| Crystal | Space group | experimental value | Functional | Average volume per atom [Å3/atom] |
|---|---|---|---|---|
| Mo4SSe6Te | Pm | - | SevenNet-l3i5+D3(BJ) (machine-learned potential) | 20.2 |
| GeSiN2O | Cc | - | SevenNet-l3i5 (machine-learned potential) | 13.1 |
| CdCl2-type nickel chloride | - | volume = 20.31 Å³/atom (diffraction) | DFT (LDA) | 17.8 |
| InAl2BN4 | Amm2 | - | PBE+D3(BJ) | 14.2 |